First-principles data

Formula & Symmetry & System & Method & Result & measured \\
\hline
Zr2N(221) & P42/mnm, #136 & - & r2SCAN & E_vac − E_F 3.1 eV & - \\
Cs2AgTaTe4 & C2 & - & r2SCAN+rVV10 & atomic volume 40 A^3/atom & - \\
Hf2Co2SnBi & P-4m2, #115 & - & r2SCAN, with independent particles & film k at 365 nm 2.92; film refractive index at 365 nm 3.52 & - \\
CsGaGe28P4 & F-43m, #216 & - & HSE06 & ΔE_f 0.0 eV/atom & - \\
Mg2Sn(CN2)N2 & P-3m1, #164 & - & r2SCAN & G-modulus 46 GPa; E-modulus 126 GPa & - \\
Sc3CoC4 & Immm, #71 & - & PBEsol & calculated density 4.66 g/cm3; energy relative to competing phases -63 meV/atom; DOS at the Fermi level 0.40 per eV per atom & - \\
Sc3SiSe2 & P-3m1, #164 & - & r2SCAN & calculated density 4.30 g/cm3; energy relative to competing phases 48 meV/atom; cohesive energy per atom 5.13 eV/atom; DOS at the Fermi level 0.35 per eV per atom & - \\
MnV2O6 & Pbcn & - & PBEsol+U & ε_∞ 7.93; frequency of the softest optical mode at the Brillouin-zone center 70 cm-1; highest Γ-point phonon frequency including LO–TO splitting 868 cm-1; birefringence in the static limit 1.30; wavenumber of the lowest infrared-active vibration 118 cm-1 & - \\
Pa3SnN4 & P4/mmm & - & r2SCAN & atomic volume 17 A^3/atom & - \\
Li3CdGeP3 & Cc & (010) surface & r2SCAN & ionization potential (IP) 5.3 eV & - \\
Be2PH & Pm & - & r2SCAN-L & site-averaged ³¹P magnetic shielding σ_iso 768 ppm; intersite spread of the ³¹P chemical shielding σ_iso 38 ppm & - \\
MgAl2Se4 spinel & - & - & r2SCAN+rVV10 & atomic volume 22 A^3/atom & - \\
AgCuSiTe3 & Cc, #9 & temperature: 300 & r2SCAN+rVV10 & max. principal κ_L (300 K, BTE, r2SCAN) 1.82 W/m·K; isotropic average of the lattice thermal conductivity tensor at 300 K without isotopic disorder (phonon Boltzmann equation, r2SCAN meta-GGA) 1.71 W/m·K; relative weight of four-phonon processes in the scattering of heat-conducting phonons at 300 K (r2SCAN Boltzmann transport) 19.1 %; MFP below which phonons contribute 50% of κ_lat at 300 K (r²SCAN, BTE) 75.4 nm; BTE-calculated LTC along the a axis at 300 K using r2SCAN 1.69 W/m·K; phonon thermal conductivity along b at 300 K from r²SCAN Boltzmann transport calculations 1.64 W/m·K & - \\
Sc7ZrO4 & P1, #1 & - & r2SCAN & calculated density 4.18 g/cm3; energy relative to competing phases 67 meV/atom; cohesive energy per atom 5.85 eV/atom; DOS at the Fermi level 0.44 per eV per atom & - \\
BaWO4 & P21/c, #14 & - & r2SCAN & bulk modulus B 66 GPa & BaWO4 (scheelite, I41/a): bulk modulus = 57 GPa (powder x-ray diffraction under pressure) \\
MnNiSn & Cmcm & (001) surface & r2SCAN & E_vac − E_F 3.9 eV & - \\
LiTi2N3(131) & C2/c, #15 & - & r2SCAN & surface formation energy 1.2 J/m^2 & - \\
ZrO(SeO3) & P21/m, #11 & - & r2SCAN+D4 & ΔE_f -2.3 eV/atom & - \\
Be2PN3 & Cmc21, #36 & - & r2SCAN+rVV10 & bulk modulus B 234 GPa & - \\
ScIr2Al & Fm-3m, #225 & - & PBEsol & ΔE_f -1.0 eV/atom & - \\
NaCuIn2Te4 & I-42m, #121 & - & r2SCAN & calculated density 5.06 g/cm3; energy relative to competing phases 40 meV/atom; cohesive energy per atom 2.88 eV/atom & - \\
Ta3Nb3Sn2 & Pmm2 & - & r2SCAN & ΔE_f -0.2 eV/atom & - \\
SnGeSb2Te2 & P3m1, #156 & - & r2SCAN+rVV10 & G-modulus 23 GPa; E-modulus 55 GPa & - \\
RbCuHfS3 & Cmcm, #63 & temperature: 900, bands: hse06, carriers: electrons, doping: 19 & strained cells' levels (r2SCAN, without spin-orbit coupling) & electron deformation potential 1.2 eV & - \\
WFeGe & F-43m, #216 & temperature: 900, bands: hse06, carriers: holes, doping: 19 & perturbation theory (r2SCAN) & electronic dielectric constant supplied to AMSET 25.7 & - \\
Li2VO2F & P-3m1, #164 & - & r2SCAN+U & bulk modulus B 109 GPa & - \\
Zn3InPS3 & R3m, #160 & temperature: 300 & r2SCAN+rVV10 & max. principal κ_L (300 K, BTE, r2SCAN) 18.74 W/m·K; isotropic average of the lattice thermal conductivity tensor at 300 K without isotopic disorder (phonon Boltzmann equation, r2SCAN meta-GGA) 18.56 W/m·K; relative weight of four-phonon processes in the scattering of heat-conducting phonons at 300 K (r2SCAN Boltzmann transport) 14.0 %; MFP below which phonons contribute 50% of κ_lat at 300 K (r²SCAN, BTE) 295.9 nm; BTE-calculated LTC along the a axis at 300 K using r2SCAN 17.74 W/m·K; phonon thermal conductivity along b at 300 K from r²SCAN Boltzmann transport calculations 17.74 W/m·K & - \\
Ti10SiO22 & C2, #5 & - & r2SCANh & computed min. direct gap 3.84 eV; calculated density 3.92 g/cm3; energy relative to competing phases 36 meV/atom & - \\
Y2O2Te & I4/mmm & - & HSE06 & computed bandgap 1.6 eV & - \\
CaP3NOF18 & P3, #143 & - & r2SCAN+rVV10 & computed bandgap 3.3 eV & - \\
LuCu & Pnma, #62 & - & r2SCAN+rVV10 & ΔE_f -0.3 eV/atom & - \\
Cu2MgGeTe4 & I-42m, #121 & - & HSE06 & computed bandgap 0.9 eV & - \\